Computed values

Li4GeS4 (Pnma) by r2SCAN+rVV10 -> lattice constant a 14.005 Å, lattice constant b 7.705 Å, lattice constant c 6.128 Å [measured: a = 14.034, b = 7.755, c = 6.15 Å (diffraction, on the paper's own axes)]
hexagonal Ti3SiC2 (P63/mmc) by r2SCAN meta-GGA -> isotropic shear modulus 148 GPa, isotropic Young's modulus 354 GPa, isotropic Poisson's ratio 0.195, elastic constant C11 383 GPa, elastic constant C12 91.4 GPa, elastic constant C13 105 GPa [measured: shear modulus = 144 GPa (polycrystal, 298 K, resonant ultrasound spectroscopy), Young's modulus = 339 GPa (polycrystal), Poisson's ratio = 0.192 (polycrystal, 298 K, resonant ultrasound spectroscopy)]
CdP4 (P21/c) by r2SCAN+D4 -> lattice constant a 5.257 Å, lattice constant b 5.149 Å, lattice constant c 7.629 Å, cell angle β 99.43 degrees [measured: a = 5.27, b = 5.19, c = 7.66 Å (X-ray diffraction, on the paper's own axes)]
B2 CoHf by MACE-MPA-0 (a learned potential that was trained on PBE), at its own relaxed structure and not DFT's -> formation energy -0.39 eV per atom [measured: formation enthalpy = -85.6 kJ/mol (298 K, direct synthesis calorimetry)]
rock-salt YbSe (Fm-3m) by MS2 -> bulk modulus 58 GPa [measured: bulk modulus = 61 GPa (298 K)]
vacancy-ordered double perovskite Rb2TeBr6 (Fm-3m) by PBE0 -> volume 36.9 Å³ per atom
fcc Ir by vdW-DF2 -> bulk modulus 263 GPa [measured: bulk modulus = 383 GPa (fcc, powder, 300 K, diamond-anvil cell x-ray diffraction)]
orthorhombic BaV2O8Se (Pnma) by BLYP -> formation energy -2.24 eV per atom
orthorhombic Ga2Ru (Fddd) by LAK -> formation energy -0.45 eV per atom [measured: formation enthalpy = -123 kJ/mol, or -0.425 eV per atom (give or take 0.017, by direct synthesis calorimetry)]
triclinic InTlP2Se6 (P-1) by HSE06 hybrid DFT (remark: it relaxed far from the starting structure) -> lattice constant a 6.535 Å, lattice constant b 8.241 Å, lattice constant c 12.310 Å, cell angle α 104.00 degrees, cell angle β 93.72 degrees, cell angle γ 107.99 degrees
orthorhombic MgNaF3 (Pnma) by HSE06+D3 -> elastic constant C33 131 GPa, elastic constant C44 42.7 GPa, elastic constant C66 49.1 GPa
BaCuSF (P4/nmm) by GGA-PBE -> volume 19.4 Å³ per atom
titanite (TiCaSiO5) (C2/c) by HSE06 hybrid DFT -> isotropic shear modulus 79.0 GPa, isotropic Young's modulus 198 GPa, isotropic Poisson's ratio 0.256, elastic constant C11 197 GPa, elastic constant C12 80.9 GPa, elastic constant C13 65.6 GPa
anglesite (PbSO4) (Pnma) by revPBE -> volume 15.4 Å³ per atom
K4Nb6O17 (Pna21) by HSEsol -> volume 15.2 Å³ per atom [measured: volume = 15.55 Å³/atom (diffraction)]
demicheleite-(Br) (BiSBr) by RPBE (remark: it relaxed far from the starting structure) -> formation energy -0.54 eV per atom [measured: formation enthalpy = -168 kJ/mol (give or take 0.02, at 298 K, from decomposition pressures)]
orthorhombic FeLaO3 by RPBE -> lattice constant a 5.726 Å, lattice constant b 7.964 Å, lattice constant c 5.601 Å [measured: a = 3.92 Å (perovskite, on the paper's own axes)]
orthorhombic HfSrO3 (Pnma) by revPBE+D3 -> lattice constant a 5.816 Å, lattice constant b 8.185 Å, lattice constant c 5.778 Å [measured: a = 4.069 Å (perovskite, pseudocubic one-formula cell, on the paper's own axes)]
chalcopyrite GaAgSe2 by RPBE -> elastic constant C33 53.9 GPa, elastic constant C44 22.6 GPa, elastic constant C66 23.9 GPa [measured: C33 = 70.7 GPa (inelastic neutron scattering), C44 = 21.2 GPa (inelastic neutron scattering), C66 = 24.7 GPa (inelastic neutron scattering)]
hexagonal In3Lu5 (P63/mcm) by r2SCAN meta-GGA -> lattice constant a 8.807 Å, lattice constant c 6.359 Å
trigonal In2Zn3S6 (P3m1), on the r2SCAN+rVV10 structure by PBEsol-1/2 -> calculated least direct gap 0.40 eV [measured: band gap = 2.8 eV (optical absorption)]
PtAs2 (Pa-3) by r2SCAN meta-GGA -> bulk modulus 153 GPa [measured: bulk modulus = 224 GPa (cubic pyrite, powder, synchrotron X-ray diffraction in diamond anvil cell)]
hexagonal Co3CeB2 (P6/mmm) by GGA-PBE -> lattice constant a 5.037 Å, lattice constant c 3.017 Å [measured: a = 5.058 Å (298 K)]
orthorhombic Sn2BaS5 (Pccn) by r2SCAN+D3 -> formation energy -1.05 eV per atom